| compound | space group | system | method | result | expt. |
|---|---|---|---|---|---|
| Hg2SnBr6 | C2/m | - | r2SCAN, of the electrons alone, at long wavelengths | birefringence 0.133; refractive index 2.328 | - |
| double perovskite AgTlCs2Br6 | - | - | optB86b-vdW | energy of formation -1.07 eV/atom | - |
| BeAs2O6 | C2 | - | DFT-r2SCAN | calculated band gap 3.97 eV | - |
| Zn5Bi2S8 | P-4m2 | - | r2SCAN+rVV10 | density 5.04 g/cm³; energy above competing phases 75 meV/atom; cohesive energy 3.27 eV/atom | - |
| YPtZn | Pnma | - | r2SCAN+rVV10 | share of sunlight that a flat surface absorbs 40 %; plasmonic quality −ε1/ε2 at 633 nm 0.26; reflectance at 633 nm 55 %; transmittance of daylight through a film 10 nm thick 32 %; contrast of the reflectance between polarisations at 633 nm 21 points | - |
| Bi2TlNaS4 | C2/m | - | r2SCAN+rVV10 | energy of formation -0.69 eV/atom | - |
| ZnLi2Br4 | Pmn21 | - | r2SCAN+rVV10 | volume 26.6 Å³/atom | ZnLi2Br4 (Pnma): volume = 24.79 Å³/atom (diffraction) |
| BaSrPb | Pnma | - | r2SCAN+rVV10 | calculated band gap 0.28 eV | - |
| Be2Ni5H2 | I-4m2 | - | DFT-r2SCAN | calculated band gap 0.00 eV | - |
| CuCaSi | P-6m2 | - | DFT-r2SCAN | logarithmic mean energy of the phonons that couple in r2SCAN 18.8 meV; London penetration depth without defects in r2SCAN 43 nm; coherence length without defects in r2SCAN 6187 nm; product of λ and the phonons' mean square energy in r2SCAN 192 meV² | - |
| dolomite-type MgSnB2O6 | - | - | r2SCAN+rVV10 | lowest optical vibration at Γ 217 cm⁻¹; highest vibration at Γ, with the longitudinal shift 1416 cm⁻¹ | - |
| antiperovskite Mg3AsN | Pm-3m | - | HSE06, of the electrons alone, at long wavelengths | refractive index 2.934; birefringence 0.000 | - |
| ordered Hg0.5Zn0.5I2 | Pban | - | vdW-DF-cx | net moment 0.00 μB/atom | - |
| witherite (BaCO3) | Pnma | temperature: 300 | Boltzmann equation in PET-MAD, on a structure that the potential relaxed and DFT didn't | mean lattice thermal conductivity at 300 K by the Boltzmann equation in a learned potential 2.12 W/(m K); lattice thermal conductivity in its best direction at 300 K by the Boltzmann equation in a learned potential 2.25 W/(m K); lattice thermal conductivity in its worst direction at 300 K by the Boltzmann equation in a learned potential 1.99 W/(m K); ratio of the best direction's lattice thermal conductivity to the worst's at 300 K by the Boltzmann equation in a learned potential 1.13; mean lattice thermal conductivity with one isotope of each element at 300 K by the Boltzmann equation in a learned potential 2.13 W/(m K); mean width of the phonons, as a share of their frequency, at 300 K by the Boltzmann equation in a learned potential 5.3 % | thermal conductivity = 2.3 W/(m K) (polycrystal, 99% dense, 308 K, steady state) |
| AcYSe3 | Pnma | - | DFT-r2SCAN | energy of formation -2.31 eV/atom | - |
| cubic ScF3 | - | - | DFT-HSE06 | calculated band gap 8.80 eV | - |
| AlPO4 | I-43d | - | r2SCAN+rVV10 | volume 14.8 Å³/atom | AlPO4 (P3221): volume = 12.88 Å³/atom (298 K, diffraction) |
| YNaGeO4 | Pnma | - | DFT-r2SCAN | density 4.27 g/cm³; energy above competing phases -39 meV/atom; cohesive energy 5.61 eV/atom | YNaGeO4 (γ-Ca2SiO4 type, Pna21): density = 4.15 g/cm³ (single crystal, X-ray density, X-ray diffraction) |
| CoSi | P-62m | - | DFT-r2SCAN | lowest plasma frequency of any direction 2.21 eV; highest plasma frequency of any direction 8.69 eV; root-mean-square Fermi velocity 7.36 10⁵ m/s; resistivity times mean free path 12.8 10⁻¹⁶ Ω m²; resistivity times mean free path, along the best axis 4.9 10⁻¹⁶ Ω m²; resistivity times mean free path, along the worst axis 63.6 10⁻¹⁶ Ω m² | - |
| AlAg2 | Pnma | - | a learned potential, quasi-harmonic to first order, on a structure that the potential relaxed and DFT didn't | mean linear thermal expansion at 300 K by a learned potential 18.4 10⁻⁶/K; mean Grüneisen parameter at 300 K by a learned potential 2.41; thermal pressure coefficient at 300 K by a learned potential 5.86 MPa/K; thermal expansion along a at 300 K by a learned potential 22.6 10⁻⁶/K; thermal expansion along b at 300 K by a learned potential 14.4 10⁻⁶/K; thermal expansion along c at 300 K by a learned potential 18.1 10⁻⁶/K | AlAg2 (P63/mmc): linear thermal expansion coefficient = 21 10⁻⁶/K (powder, along c, 298 K, X-ray diffraction); AlAg2 (hexagonal, P63/mmc): linear thermal expansion coefficient = 24 10⁻⁶/K (in the basal plane, 298 K, X-ray diffraction); AlAg2 (P63/mmc): linear thermal expansion coefficient = 23 10⁻⁶/K (293 K, polycrystalline average derived from measured a- and c-axis expansion, X-ray diffraction) |
| Th7In9 | Amm2 | - | DFT-r2SCAN | density 9.75 g/cm³; energy above competing phases 40 meV/atom; cohesive energy 4.36 eV/atom; states at Fermi level 0.65 per eV per atom | - |
| ReZr6Sb2 | P-62m | - | DFT-r2SCAN | density 8.20 g/cm³; cohesive energy 5.76 eV/atom; states at Fermi level 0.806 per eV per atom | - |
| SnRb2F6 | P-3m1 | - | DFT-r2SCAN | static permittivity 6.3 | - |
| WOSCl | C2/m | - | r2SCAN+rVV10 | calculated band gap 0.52 eV | - |